Crystal; Space group; System; Method; Computed energy gap [eV]; expt.
(100)-oriented V7Rh surface; I4/mmm; film thickness 10.4 Å; HSE06; 0.00; -
MgCdSSe; Pmc21; (010) surface, 14.4 Å film; PBEsol+D3; 1.88; -
(10-10)-oriented MnNi3Ga2 surface; P-3m1; film thickness 7.0 Å; LDA; 0.00; -
(001)-oriented NbMoSi surface; Pnma; film thickness 16.1 Å; HSE06; 0.00; -
(110)-oriented nickel molybdate surface; Cmcm; film thickness 9.4 Å; HSE06; 3.03; bulk NiMoO4 (C2/m): optical gap = 2.81 eV (powder, UV-Vis diffuse reflectance)
(100)-oriented LaRuPdSi2 surface; I-4m2; film thickness 6.2 Å; PBEsol; 0.00; -
HfMnIr2; Fm-3m; -; PBEsol; 0.00; -
(001)-oriented PtAu5Cu6 surface; Immm; film thickness 11.8 Å; HSE06; 0.00; -
TaNi3; -; film with its surfaces parallel to the (0001) planes, about 13 Å thick, with cobalt in place of the outermost nickel; HSE12; 0.00; -
(10-11)-oriented Sn3As2S6 surface; P-3; film thickness 8.8 Å; r2SCAN; 1.35; -
In3B2PAs4; Imm2; (100) surface, 7.6 Å film; r2SCAN; 0.00; -
(010)-oriented lithium oxide surface; Pnma; film thickness 9.3 Å; PBEsol+D3; 2.69; bulk Li2O (Fm-3m): band gap = 8.0 eV
(100)-oriented Ag2Sn surface; I4/mmm; film thickness 9.1 Å; r²SCAN+SOC; 0.00; -
(10-10)-oriented Sc3RhNi2Sn3 surface; P-62m; film thickness 12.6 Å; HSE06; 0.00; -
Cu4ZnHgGe2Se6Te2; Amm2; -; MN15; 1.83; -
(010)-oriented Rb3LaCl6 surface; C2/m; film thickness 16.0 Å; PBEsol; 4.60; -
VAu3; P4/nmm; -; HSE06; 0.00; -
(010)-oriented VCr surface; Cmmm; film thickness 4.1 Å; mBEEF; 0.00; -
(10-10)-oriented Pb6STe5 surface; P-3m1; film thickness 11.7 Å; r2SCAN; 0.66; -
(001)-oriented CoCu3Sn6 surface; P21/c; film thickness 4.6 Å; PBEsol; 0.00; -
magnesium tetraboride; Pnma; -; TPSS; 0.31; -
VTe3; P21/m; 2D slab, number of layers: 1; optPBE-vdW; 0.00; -
(001)-oriented Ba2Pb surface; Pnma; film thickness 5.3 Å; rev-vdW-DF2; 0.00; -
TaCo2Ni; R-3m; -; LDA+SOC; 0.00; -